Simulation summary

* RhCu3Al3 intermetallic (R3m, no. 160): PET-OMat-S (machine-learned potential) bulk modulus 121 GPa
* Pb2ZrSnO6 (Pmm2): HSE06 hybrid DFT (remark: doubtful: it includes the strain energy of another functional's geometry) formation energy -1.96 eV per atom
* ordered Ga0.2Al0.8Sb0.4As0.6 (I-4m2, no. 119): DSH theoretical smallest direct gap 1.475 eV
* C20H8Cl2Mn2O8S2 (P-1, no. 2): r2SCAN+rVV10 volume 12.8 Å³ per atom; vs experiment: volume 13.38 Å³/atom (133 K, diffraction)
* MAX-phase chromium aluminum carbide: DFT (PBEsol) elastic constant C33 386.1 GPa, elastic constant C44 149.9 GPa, Poisson's ratio (Hill average) 0.208, longitudinal speed of sound in a polycrystal 8.523 km/s, transverse speed of sound in a polycrystal 5.176 km/s, elastic Debye temperature 770.8 K; vs experiment: Poisson's ratio 0.2, longitudinal speed of sound 8000 m/s (approximate, from two later studies), transverse speed of sound 4770 m/s, or 4.77 km/s (211 MAX phase), Debye temperature 644 K (polycrystal, from elastic constants, ultrasonic speeds of sound)
* cobalt platinum selenide (CoPtSe4) (C2/m, no. 12): r2SCAN+rVV10 volume 19.1 Å³ per atom
* B2SbAs (Cm), +2% uniaxial strain along [100]: HSE06 hybrid DFT volume 15.9 Å³ per atom
* iridium lithium zinc germanide (Ir8Li3ZnGe4) (I4/mmm, no. 139), on the lattice of Co8Li3ZnGe4: r2SCAN meta-GGA density of states within about 0.4 eV of the Fermi level 0.161 states/eV per atom, shear modulus (Hill average) 181.6 GPa, Young's modulus (Hill average) 479.2 GPa, elastic constant C11 694.2 GPa, elastic constant C12 331.3 GPa, elastic constant C13 297.8 GPa